First-principles data

When antifluorite Li2Se is calculated with PBEsol, the cell length a is 5.946 Å, the ρ_calc is 2.933 g/cm3, the mean NN distance is 2.575 Å and the mean bond length at the Se site for 8-fold coordination is 2.575 Å. Measurements on it find a = 6.01 Å (cF12) and a density of 2.91 g/cm³.
We ran PBE on O substituting for N (site 2 of 2) in delta-MoN (P63mc) (1 in 16) and found that its cell length a is 5.740 Å, its unit-cell parameter c is 5.688 Å, its average bond length at the dopant site (6 nearest neighbors) is 2.246 Å and its relative change in mean atomic volume is 0.203 %.
When α-NaS (P-62m) is calculated with PBEsol, the cell length a is 7.594 Å, the unit-cell parameter c is 5.267 Å, the ρ_calc is 2.085 g/cm3, the mean NN distance is 2.505 Å and the mean bond length at the Na site for 6-fold coordination is 2.868 Å. Experimentally, it has a = 7.629, c = 5.394 Å (X-ray rotation and powder photographs) and a density of 2.01 g/cm³ (α, Na2O2 type).
When Cs2SnF6 (P-3m1) is calculated with PBEsol, the cell length a is 6.282 Å, the unit-cell parameter c is 5.006 Å, the ρ_calc is 4.838 g/cm3, the mean NN distance is 2.235 Å and the shortest nearest-neighbor distance is 1.985 Å.
We ran rev-vdW-DF2 on Se-site Bi (BiSe) in ordered W0.5Mo0.5Se0.5Te1.5 (P3m1) (site fraction 1/4) and found that its cell length a is 3.501 Å, its unit-cell parameter c is 13.82 Å, its average bond length at the dopant site (3 nearest neighbors) is 2.847 Å and its relative change in mean atomic volume is 1.470 %.
We ran PBEsol on rock salt ZrC (Fm-3m) and found that its cell length a is 4.668 Å. Experimentally, it has a = 4.689 Å (NaCl type).
When NaNbO3 (Pm-3m) is calculated with LDA, the cell length a is 3.916 Å, the ρ_calc is 4.532 g/cm3, the mean NN distance is 2.120 Å and the mean bond length at the Nb site for 6-fold coordination is 1.958 Å. In the lab, it shows a = 3.9 Å (perovskite (E2_1), indexed as cubic perovskite type). In the lab, NaNbO3 (natroniobite) shows a density of 4.4 g/cm³ (natural mineral).
We ran PBE+D3(BJ) on Se-site Br (BrSe) (6-fold site) in ScSbSe2Te (R3m) (site fraction 1/14) and found that its cell length a is 3.984 Å, its unit-cell parameter c is 28.73 Å, its average bond length at the dopant site (6 nearest neighbors) is 3.065 Å and its relative change in mean atomic volume is 0.358 %.
We ran PBEsol on alpha-AgGaO2 and found that its cell length a is 2.988 Å, its unit-cell parameter c is 18.52 Å, its ρ_calc is 7.293 g/cm3, its mean NN distance is 2.018 Å and its mean bond length at the Ga site for 6-fold coordination is 1.998 Å. When AgGaO2 (R-3m) is measured, a = 2.989, c = 18.534 Å (3-layer polytype, powder).
We ran r2SCAN on WTiO4 (Pmn2_1) and found that its cell length a is 2.855 Å, its unit cell dimension b is 9.553 Å, its unit-cell parameter c is 4.777 Å, its ρ_calc is 7.537 g/cm3, its mean NN distance is 1.943 Å and its shortest nearest-neighbor distance is 1.897 Å.
We ran r2SCAN on CdSiBi2 (I-42d) and found that its cell length a is 6.576 Å, its unit-cell parameter c is 12.45 Å, its ρ_calc is 6.892 g/cm3, its mean NN distance is 2.751 Å and its shortest nearest-neighbor distance is 2.702 Å.
We ran r2SCAN on YPtSn (F-43m) and found that its cell length a is 6.618 Å, its ρ_calc is 9.226 g/cm3, its mean NN distance is 2.866 Å and its mean bond length at the Sn site for 4-fold coordination is 2.866 Å.
When LiCaN (Pnma) is calculated with r2SCAN, the cell length a is 8.478 Å, the unit cell dimension b is 3.647 Å, the unit-cell parameter c is 5.522 Å, the ρ_calc is 2.374 g/cm3, the mean NN distance is 2.191 Å and the shortest nearest-neighbor distance is 2.070 Å. Experiment gives it a = 8.471, b = 3.676, c = 5.537 Å (single crystal, single-crystal diffraction, on the paper's own axes).
When Si-site Ga (GaSi) (next to 1 C) in Si3CGe2 (P3m1) (site fraction 1/12) is calculated with PBEsol, the cell length a is 3.616 Å, the unit-cell parameter c is 9.178 Å, the d_avg (doped site to nearest atom) is 1.998 Å and the relative change in mean atomic volume is 0.222 %.
When ordered Cs0.5K0.5Br (P-3m1) is calculated with PBEsol, the cell length a is 4.708 Å, the unit-cell parameter c is 8.375 Å, the ρ_calc is 3.427 g/cm3, the mean NN distance is 3.375 Å and the shortest nearest-neighbor distance is 3.315 Å.
When Nb substituting for W (site 1 of 3) in W2Se3S (Cm) (8.33% Nb) is calculated with PBE+D3(BJ), the cell length a is 11.32 Å, the unit cell dimension b is 6.537 Å, the unit-cell parameter c is 7.276 Å, the average bond length at the dopant site (6 nearest neighbors) is 2.548 Å and the relative change in mean atomic volume is -0.221 %.